Calculations on tetragonal Cu2ZnBr4 in P-42m with PBEsol+D3(BJ)-ATM yield a wavenumber of the lowest-lying optical phonon at the Brillouin zone centre (negative if imaginary) of 46.42 1/cm.
Calculations on monoclinic VCr2 in C2/m with DFT-r2SCAN yield a ρ_calc of 7.231 g cm⁻³, an average nearest-neighbor distance ⟨d_NN⟩ of 2.465 Å, a lattice parameter a of 8.637 Å, a lattice parameter b of 4.058 Å, a c lattice constant of 4.946 Å and a conventional unit cell angle β of 124.8 °.
Calculations on La4CSeS2 in P2/m with DFT-r2SCAN yield an electron-phonon coupling constant λ of 0.485 and an electronic mean free path ℓ at 300 K of 4.885 nm.
Calculations on hexagonal SrAuSi in P-6m2 with PET-OMat-S (machine-learned potential) yield an E_form of -0.65 eV atom⁻¹.
Calculations on orthorhombic Sr2MnO3 in Immm with HSEsol yield a total magnetic moment per atom of 0.53 μB/atom.
With DFT-r2SCAN, we obtain for tetragonal SrMgAgSn2 in I-4m2 (-1.5% [001] uniaxial strain) a lattice parameter a of 4.664 Å, a c lattice constant of 12.12 Å, a ρ_calc of 5.759 g cm⁻³, an average nearest-neighbor distance ⟨d_NN⟩ of 2.977 Å, a shortest bond length from Sr to its first coordination sphere of 3.584 Å and a longest Sr–neighbour distance in the first coordination sphere of 3.824 Å.
With DFT-PBEsol, we obtain for MoPt2-type VPt2 a V/N of 14.2 Å³ per atom. Measurements on it find a volume of 14.39 Å³/atom (diffraction).
Calculations on NbMoSi4 in C2/m with DFT-r2SCAN yield a ρ_calc of 5.959 g cm⁻³, an average nearest-neighbor distance ⟨d_NN⟩ of 2.631 Å, a lattice parameter a of 8.628 Å, a lattice parameter b of 3.229 Å, a c lattice constant of 6.498 Å and a conventional unit cell angle β of 112.0 °.
With MS1, we obtain for monoclinic Sn7S2Se2Te3 in C2/m (remark: doubtful: it includes the strain energy of another functional's geometry) an E_form of -0.28 eV atom⁻¹.
Calculations on rhombohedral BaNiBr6 in R-3m with DFT-HSE06 yield an E_form of -1.08 eV atom⁻¹.
Calculations on NaRhSe2 in R3m with TASK yield a directionally averaged hole effective mass (harmonic mean) of 1.498 m_0.
Calculations on rhombohedral ThNF in R-3m ((0001) plane strained biaxially by +0.75%) with SevenNet-0 (machine-learned potential) yield a total energy per atom referenced to zero strain of 1.374 meV atom⁻¹ and a mean in-plane stress σ_∥ (positive = tensile) of 1.861 GPa.
With DFT-PBEsol, we obtain for trigonal Hg3Zn3S2Te4 in P3m1 (remark: without LO-TO splitting) a maximum zone-center phonon frequency (no LO-TO splitting) of 304 1/cm.
Calculations on hexagonal NaLiTe in P-62m with DFT-r2SCAN yield a V/N of 24.5 Å³ per atom. As measured, NaLiTe (Pnma) has a volume of 25.07 Å³/atom (diffraction).
With optB88-vdW+U, we obtain for orthorhombic Gd2Co2Si5Ge in Amm2 an electronic DOS in a window of about ±0.2 eV centered on the Fermi energy of 0.300 states/eV per atom, a DOS spin polarization near E_F of 3.21 % and a maximum local spin moment of 6.880 μ_B.
Calculations on tetragonal TaWGe in P4/nmm with DFT-HSE06 yield a V/N of 16.3 Å³ per atom.